First-principles data

Formula	Symmetry	System	Functional	Remark	Result	experiment
PaON	#216	-	the Bethe-Salpeter equation (on r2SCAN's bands)	-	lowest singlet exciton binding energy from the Bethe–Salpeter equation 0.267 eV; energy offset ΔE of the lowest optically bright exciton from the lowest singlet state 54 meV; total oscillator strength density of the lowest-lying bright exciton 2.11 per nm³; oscillator strength f of the lowest-energy bright exciton, maximized over light polarization 2.1 per nm³; E(S$_1$) − E(T$_1$) 95.7 meV	-
PdZrSe$_2$	#156	-	r2SCAN meta-GGA	-	electronic dielectric constant 20.30; lowest zone-center optical phonon frequency 90 cm⁻¹; highest phonon frequency at Γ with the non-analytical term correction 226 cm⁻¹; average Pd BEC -0.70 e; maximum refractive index n over all polarization directions 4.86	-
SbAs (antimony arsenide)	#225	-	r2SCAN+rVV10	-	width of the photon-energy range with indefinite permittivity 0.00 eV; C* 0.00; L* colour parameter 97; a* (+ red, − green) 0.00; b* color value (+ yellow, − blue) 0.00; lowest principal plasma energy 6.79 eV	-
TaNbCl$_8$	#5	-	an optimally tuned hybrid (PBE-based, with a spin-orbit correction)	-	calculated E$_g$,dir − E$_g$,fund (OT hybrid functional) 0.03 eV	-
RbKMoO$_4$	#12	-	HSE06 hybrid DFT	-	calculated min. direct gap 6.06 eV	-
WO2I2	I4/mmm	-	optB86b-vdW	-	enthalpy of formation -1.32 eV per atom	-
Na3CrF6	Fm-3m	-	r2SCAN+U	-	mean atomic volume 13.1 A^3/atom	Na3CrF6 (P21/c): volume 12.39 Å³/atom (diffraction)
KNiHg$_8$	#225	-	r2SCAN meta-GGA	-	mean atomic volume 27.5 A^3/atom	-
CsPd$_2$Br$_9$	#187	no spin	r2SCAN+rVV10	-	crystallographic density D$_x$ 3.85 g/cc; cohesive energy per atom 2.42 eV per atom	-
Pb$_3$InS$_3$Br	#160	-	r2SCAN with spin-orbit coupling	-	α$_R$ (VBM, r2SCAN) 0.83 eV Å; ΔE$_{valley}$ (VBM, r2SCAN) 0.000 meV	-
BaPtGe2	Cmcm	-	r2SCAN meta-GGA	-	enthalpy of formation -0.77 eV per atom	-
Hg2GeTe4	I-4	-	r2SCAN+rVV10	-	mean atomic volume 32.6 A^3/atom	-
SrSnGeSe4	Cc	-	r2SCAN+rVV10	-	crystallographic density D$_x$ 5.11 g/cc; decomposition energy ΔE$_d$ (compound minus competing phases) 14 meV/atom; cohesive energy per atom 3.85 eV per atom	-
Na$_3$HTe	#194	-	HSE06 hybrid DFT	-	calculated min. direct gap 3.47 eV	-
SrCo$_2$Al$_9$	#191	-	r2SCAN meta-GGA	-	lowest principal value of ρ$_e$-ph at 300 K from the r2SCAN functional 8.10 μΩ-cm	-
monoclinic GaTe	C2/m	-	the Wannier-Mott model (on r2SCAN's masses and permittivity)	-	Wannier exciton Bohr radius a$_X$ 28.0 Å; Wannier-Mott exciton binding energy 0.030 eV	-
NaSi$_3$BO$_8$	#2	-	HSE06 hybrid DFT	-	calculated min. direct gap 7.28 eV	-
CaGaAl	#62	wavelength: 260, thickness: 10	r2SCAN meta-GGA	-	lowest principal plasma energy 2.10 eV; middle principal plasma frequency normalised by the highest 0.94; reflectance at 260 nm 61 %; −ε$_1$/ε$_2$ at 260 nm 1.07; L* colour parameter 81; a* (+ red, − green) -2	-
PtAg$_4$AlO$_2$	#164	-	anisotropic Eliashberg theory in PBEsol	-	anisotropic Eliashberg T$_c$ 0.0 K	-
Ta2NbN3S3	Pmmn	-	r2SCAN meta-GGA	-	enthalpy of formation -1.13 eV per atom	-
Cs$_2$HgF$_4$	#139	-	r2SCAN meta-GGA	without LO-TO splitting	highest-frequency Γ mode without LO–TO splitting 338 cm⁻¹	-
Ca3BiBr3	Pm-3m	-	DD-RSH-CAM with spin-orbit coupling	-	calculated excess of the smallest direct bandgap over the fundamental bandgap at the DD-RSH-CAM level 0.00 eV	-
Ge$_2$ICl$_3$	#8	gap: HSE06, wavelength: 589, thickness: 500	r2SCAN with spin-orbit coupling, by independent particles and with the shift to HSE06's gap, where absorption reaches 1 per μm	-	threshold energy hν for an absorption coefficient of 1 per μm including the spin-orbit interaction 1.66 eV	-
TiTaRu$_2$	#166	-	anisotropic Eliashberg theory in r2SCAN	-	superconducting transition temperature from anisotropic Eliashberg theory with the r2SCAN functional 9.7 K	-
InGaS2	P63mc	-	HSE06 hybrid DFT	-	calculated min. direct gap 2.06 eV	-
WGe$_2$ (tungsten digermanide)	#62	-	r2SCAN meta-GGA	-	enthalpy of formation 0.07 eV per atom	-
In2TeSe2	I41md	-	r2SCAN with spin-orbit coupling	-	bandgap computed using r2SCAN with SOC 1.65 eV	-
Cs$_2$PoSe$_2$	#71	-	r2SCAN, of the electrons alone, at long wavelengths	-	optical index n 2.508; n$_{max}$ − n$_{min}$ 1.156	-
BeNH	P4/nmm	-	PBEsol's harmonic phonons	-	vibrational correction to E$_g$ at 300 K and fixed lattice constants -339 meV; ΔE$_g$(ZPR) at fixed lattice -306 meV	-
CsTaS$_3$	#36	-	r2SCAN+rVV10	-	enthalpy of formation -1.37 eV per atom	-
HfTi3As2	I4mm	-	DFT (PBEsol)	-	ρ$_{max}$/ρ$_{min}$ over crystal directions 3.40; lowest principal resistivity ρ$_{min}$ at 300 K (phonon scattering only) 15.27 μΩ-cm; ρ(300 K) for 8 nm × 8 nm wire 29.7 μΩ-cm	-
YCr2Ga	Fm-3m	-	HSE06 hybrid DFT	-	calculated min. direct gap 1.68 eV	-